First-principles data

We ran r2SCAN on Na₂Se₂S in Cmc2₁, orthorhombic (remark: doubtful) and found that its reciprocal of the direction-averaged inverse hole effective mass is 1.315 mₑ.

When Pt3SiGe in Cmcm is calculated with PET-OMat-S (machine-learned potential), the polycrystalline transverse sound velocity is 1.934 km/s and the Debye temperature Θ_D from the average sound velocity is 257.7 K.

We ran PBEsol on the (0001) surface of ilmenite-type LiNbO3 in R-3 (18.9 Å film) and found that its ionization potential is 6.7 eV.

We ran PW91 on a (112̄0)-oriented CdZnSSe surface in R3m, rhombohedral (8.1 Å slab) and found that its ionization potential is 5.9 eV.

We ran r2SCAN+D3(BJ) on a freestanding sheet of NbSeSBr₂ in C2/m, monoclinic (2-layer-thick film) (remark: doubtful) and found that its reciprocal of the direction-averaged inverse hole effective mass is 3.692 mₑ.

We ran rev-vdW-DF2 on iron monoselenide in P4/nmm, tetragonal (remark: doubtful) and found that its cell volume per atom is 18 Å^3/atom. In experiments on it, the volume is 19.68 Å³/atom (293 K, diffraction).

When a (110)-oriented half-Heusler MnPtSb surface (4.4 Å slab) is calculated with PBE, the electronic density of states near the Fermi level (within about 0.2 eV) is 0.728 states/eV per atom, the spin polarisation in the vicinity of the Fermi level is 46.41 % and the highest spin moment of any atom is 3.985 μ_B.

When a (010)-oriented PdCuSn₂ surface in Pnnm, orthorhombic (10.6 Å slab) is calculated with PBEsol, the surface energy is 1.1 J/m².